Formula & Space group & Case & measured & Functional & Remark & Result \\
\hline
monoclinic As1 Ga4 In2 P5 & Pm & neutral antisite gallium on the indium sublattice (GaIn) (next to 2 As and 2 P), 24-atom cell & - & HSE06@PBE & - & computed width of the largest electronic gap close to E$_F$ 1.657 eV; computed highest occupied to lowest unoccupied eigenvalue gap 1.657 eV \\
orthorhombic Al1 As3 Ga2 & Imm2 & under +0.75% of biaxial strain in the (001) plane & - & r²SCAN & - & computed width of the largest electronic gap close to E$_F$ 1.361 eV; computed highest occupied to lowest unoccupied eigenvalue gap 1.361 eV \\
defect chalcopyrite mercury gallium selenide & - & aluminum substituting for gallium (AlGa) (site 2 of 2), 1 in 10 & undoped HgGa2Se4 (I-4): band gap 1.95 eV (single crystal, photoelectric measurements) & HSE06@PBE & - & computed width of the largest electronic gap close to E$_F$ 1.801 eV; computed highest occupied to lowest unoccupied eigenvalue gap 1.801 eV \\
Zr2TiSnN4Cl4 & Fmm2 & neutral Ti-on-Zr antisite, 36-atom cell & - & optB88-vdW & - & computed width of the largest electronic gap close to E$_F$ 1.251 eV; computed highest occupied to lowest unoccupied eigenvalue gap 1.251 eV \\
Na2TaNbO6 & R-3 & - & - & B3LYP & - & computed width of the largest electronic gap close to E$_F$ 4.062 eV; computed highest occupied to lowest unoccupied eigenvalue gap 4.062 eV \\
orthorhombic silicon disulfide & Ibam & antimony substituting for sulfur (SbS), 1 in 24 & - & HSE06@PBE & doubtful & computed width of the largest electronic gap close to E$_F$ 1.500 eV \\
tetragonal zinc chromite (ZnCr$_2$O$_4$) & I4$_1$/amd & neutral oxygen self-interstitial (O$_{i}$), 28-atom cell & - & r²SCAN & - & computed width of the largest electronic gap close to E$_F$ 2.166 eV; computed highest occupied to lowest unoccupied eigenvalue gap 2.166 eV \\
ZrV2O6H2 & - & neutral V vacancy in a sheet, 33-atom cell & - & HSE06 & doubtful & computed width of the largest electronic gap close to E$_F$ 2.414 eV \\
cubic Cd1 Ga4 Mg1 O8 & F$\bar{4}$3m & neutral oxygen vacancy (VO) (next to 3 Ga and 1 Mg), 28-atom cell & - & HSE06@PBE & - & computed width of the largest electronic gap close to E$_F$ 1.718 eV; computed highest occupied to lowest unoccupied eigenvalue gap 1.718 eV \\
orthorhombic boron nitride (BN) & Fmm2 & oxygen substituting for nitrogen (ON), under +0.75% of biaxial strain in the (010) plane, 1 in 12 & undoped BN (hexagonal, P63/mmc): band gap 6.4 eV (approximate) & r²SCAN & - & computed width of the largest electronic gap close to E$_F$ 3.511 eV; computed highest occupied to lowest unoccupied eigenvalue gap 0.000 eV \\
15R-SiC & R3m & Ge substituting for C (site 1 of 5), 1 in 20 & undoped SiC (15R, R3m): band gap 2.9 eV (300 K) & B3LYP & - & computed width of the largest electronic gap close to E$_F$ 1.534 eV; computed highest occupied to lowest unoccupied eigenvalue gap 1.534 eV \\
orthorhombic Ge1 Si3 & Pmc2$_1$ & gallium substituting for germanium (GaGe), 1 in 8 & - & r²SCAN & - & computed width of the largest electronic gap close to E$_F$ 0.316 eV; computed highest occupied to lowest unoccupied eigenvalue gap 0.000 eV \\
In2 S1 Se1 & - & arsenic substituting for selenium (AsSe) in a sheet, 1 in 8 & - & WC & - & computed width of the largest electronic gap close to E$_F$ 1.229 eV; computed highest occupied to lowest unoccupied eigenvalue gap 0.197 eV \\
hexagonal titanium orthosilicate (TiSiO$_4$) & P$\bar{6}$m2 & - & - & PW91 & - & computed width of the largest electronic gap close to E$_F$ 4.028 eV; computed highest occupied to lowest unoccupied eigenvalue gap 4.028 eV \\
α-Ga$_4$GeO$_8$ & C2/m & - & - & revPBE & - & computed width of the largest electronic gap close to E$_F$ 2.010 eV; computed highest occupied to lowest unoccupied eigenvalue gap 2.010 eV \\
ScGe2SbTe5 & P3m1 & - & - & HSE06 & - & computed width of the largest electronic gap close to E$_F$ 0.687 eV; computed highest occupied to lowest unoccupied eigenvalue gap 0.687 eV \\
trigonal Ga3 In1 N4 & P3m1 & neutral gallium vacancy (VGa) (site 2 of 3), 32-atom cell & In0.25Ga0.75N (alloy, wurtzite, P63mc): band gap 2.71 eV (film, spectroscopic ellipsometry) & GGA-PBEsol & doubtful: the moment doesn't fit the electron count, so bands are partly filled on this k-mesh & computed width of the largest electronic gap close to E$_F$ 0.425 eV; computed highest occupied to lowest unoccupied eigenvalue gap 0.000 eV \\
In2GaAlP4 & R3m & Te substituting for P (next to 1 Ga and 3 In), 6.25% Te & undoped Al0.25Ga0.25In0.5P (alloy, F-43m): band gap 2.25 eV (disordered alloy, at direct-indirect crossover composition) & GGA-PBE & - & computed width of the largest electronic gap close to E$_F$ 0.541 eV; computed highest occupied to lowest unoccupied eigenvalue gap 0.000 eV \\
KNa2AsO4 & I-42m & Sn substituting for As, 1 in 4 & - & r²SCAN & - & computed width of the largest electronic gap close to E$_F$ 3.769 eV; computed highest occupied to lowest unoccupied eigenvalue gap 0.000 eV \\
monoclinic O8 Sc1 Ta2 Y1 & P2 & molybdenum substituting for tantalum (MoTa) (site 1 of 2), 1 in 4 & - & HSE06 & - & computed width of the largest electronic gap close to E$_F$ 2.159 eV; computed highest occupied to lowest unoccupied eigenvalue gap 1.998 eV; net magnetic moment of the simulation cell (spin only) 1 Bohr magnetons; maximum site-projected spin moment 0.843 Bohr magnetons \\
trigonal magnesium silicon nitride (MgSiN$_2$) & P3m1 & - & MgSiN2 (wurtzite-type superstructure, orthorhombic, Pna21): band gap 5.6 eV (powder, X-ray absorption and emission spectroscopy) & PBE+D3 & - & computed width of the largest electronic gap close to E$_F$ 1.604 eV; computed highest occupied to lowest unoccupied eigenvalue gap 1.604 eV \\
rhombohedral N7 Sc5 Y2 & R$\bar{3}$m & oxygen substituting for nitrogen (ON) (site 1 of 4), 14.3% O & - & LAK & - & computed width of the largest electronic gap close to E$_F$ 0.693 eV; computed highest occupied to lowest unoccupied eigenvalue gap 0.000 eV \\
trigonal Mo3 S7 Se1 W1 & P3m1 & neutral antisite sulfur on the tungsten sublattice (SW), 48-atom cell & - & r2SCAN+D3(BJ)-ATM & - & computed width of the largest electronic gap close to E$_F$ 0.282 eV; computed highest occupied to lowest unoccupied eigenvalue gap 0.282 eV \\
rhombohedral Ga1 In1 S3 & R32 & neutral antisite indium on the gallium sublattice (InGa), 30-atom cell & undoped Ga1 In1 S3 (P61): band gap 2.73 eV (imaging spectroscopic ellipsometry) & r2SCAN0 & doubtful: the k-points may have missed a band edge, or a crossing of bands & computed width of the largest electronic gap close to E$_F$ 2.782 eV; computed highest occupied to lowest unoccupied eigenvalue gap 2.782 eV \\
monoclinic Mg1 O3 Zn2 & Cm & neutral oxygen vacancy (VO) (site 4 of 6), 36-atom cell & Mg1 O3 Zn2 (alloy, P63mc): band gap 3.99 eV (film, optical transmission) & HSE06 & - & computed width of the largest electronic gap close to E$_F$ 2.923 eV; computed highest occupied to lowest unoccupied eigenvalue gap 2.923 eV \\
hexagonal Al1 B1 Ba1 F2 O3 & P$\bar{6}$2c & lanthanum substituting for barium (LaBa), 25% La & undoped Al1 B1 Ba1 F2 O3 (P-62c): optical gap 7.52 eV (UV absorption edge) & GGA-PBEsol & - & computed width of the largest electronic gap close to E$_F$ 6.109 eV; computed highest occupied to lowest unoccupied eigenvalue gap 0.000 eV \\
trigonal Cs3Sb2Br9 & P-3m1 & Sn substituting for Sb, 1 in 4 & undoped Cs3Sb2Br9 (P-3m1): optical gap 2.66 eV (powder, exciton absorption peak) & GGA-PBEsol & doubtful: the moment doesn't fit the electron count, so bands are partly filled on this k-mesh & computed width of the largest electronic gap close to E$_F$ 1.483 eV; computed highest occupied to lowest unoccupied eigenvalue gap 0.000 eV \\
Ga1 In1 S2 & - & free-standing 2D crystal & - & HSE06@PBE & - & computed width of the largest electronic gap close to E$_F$ 2.740 eV; computed highest occupied to lowest unoccupied eigenvalue gap 2.740 eV \\
monoclinic niobium oxide diiodide (NbOI$_2$) & C2 & tantalum substituting for niobium (TaNb), 25% Ta & NbOI2 (C2): optical gap 1.74 eV (nanostructure, 100 nm, optical absorption) & r2SCAN+rVV10 & - & computed width of the largest electronic gap close to E$_F$ 1.003 eV; computed highest occupied to lowest unoccupied eigenvalue gap 1.003 eV \\
triclinic Bi2 Sb2 Se1 Te5 & P1 & neutral bismuth vacancy (VBi) (next to 2 Se and 4 Te), 30-atom cell & - & GGA-PBE & - & computed width of the largest electronic gap close to E$_F$ 0.563 eV; computed highest occupied to lowest unoccupied eigenvalue gap 0.000 eV \\
tetragonal Ag1 Bi1 Mo2 O8 & I$\bar{4}$ & - & - & HSE03 & - & computed width of the largest electronic gap close to E$_F$ 3.072 eV; computed highest occupied to lowest unoccupied eigenvalue gap 3.072 eV \\
rhombohedral Hf1 O6 Sn1 Zn2 & R3 & - & - & r²SCAN & - & computed width of the largest electronic gap close to E$_F$ 3.096 eV; computed highest occupied to lowest unoccupied eigenvalue gap 3.096 eV \\